Simulation summary

monoclinic Pb2TiF8 (C2/m) by rVV10 (remark: without LO-TO splitting) → highest-frequency Γ mode without LO–TO splitting 587 1/cm
NaLi2AcP2 (P-3m1) by DFT (PBEsol) (remark: without LO-TO splitting) → highest-frequency Γ mode without LO–TO splitting 377 1/cm
BeZn2HgTe4 (P-42m) by DFT (PBEsol) (remark: without LO-TO splitting) → highest-frequency Γ mode without LO–TO splitting 422 1/cm
trigonal Sb4Se4BrCl3 (P3m1), -3.6% [1-100] uniaxial strain, lateral dimensions fixed by rVV10 (remark: without LO-TO splitting) → highest-frequency Γ mode without LO–TO splitting 216 1/cm
orthorhombic Sn3C2Ge (Imm2) by MACE-MPA-0 (machine-learned potential) (remark: without LO-TO splitting) → highest-frequency Γ mode without LO–TO splitting 468 1/cm
c-BN, +2% strain applied along the [001] axis by r2SCAN meta-GGA (remark: without LO-TO splitting) → highest-frequency Γ mode without LO–TO splitting 1031 1/cm [experiment: unstrained BN (zinc blende, F-43m): highest zone-centre phonon = 1055 cm⁻¹ (UV Raman)]
cubic W3Mo (Pm-3n) by PET-OMAD-S (machine-learned potential) (remark: without LO-TO splitting) → highest-frequency Γ mode without LO–TO splitting 236 1/cm
4H-SiC, -1% (11-20) biaxial strain by DFT (PBEsol) (remark: without LO-TO splitting) → highest-frequency Γ mode without LO–TO splitting 928 1/cm [experiment: unstrained SiC (3-layer polytype, F-43m): highest zone-centre phonon = 795 cm⁻¹ (Raman)]
monoclinic Ag2CdGeSe3Te (Cm), +0.8% (010) biaxial strain by vdW-DF2 (remark: without LO-TO splitting) → highest-frequency Γ mode without LO–TO splitting 212 1/cm
rhombohedral CdAlSbS (R3m) by DFT (PBEsol) (remark: without LO-TO splitting) → highest-frequency Γ mode without LO–TO splitting 406 1/cm
beta-MoB (Cmcm), +1.6% biaxial strain in the (001) plane, other dimensions held by DFT (PBEsol) (remark: without LO-TO splitting) → highest-frequency Γ mode without LO–TO splitting 690 1/cm
orthorhombic CaGa2O4 (Cmcm) by DFT (PBEsol) (remark: without LO-TO splitting) → highest-frequency Γ mode without LO–TO splitting 682 1/cm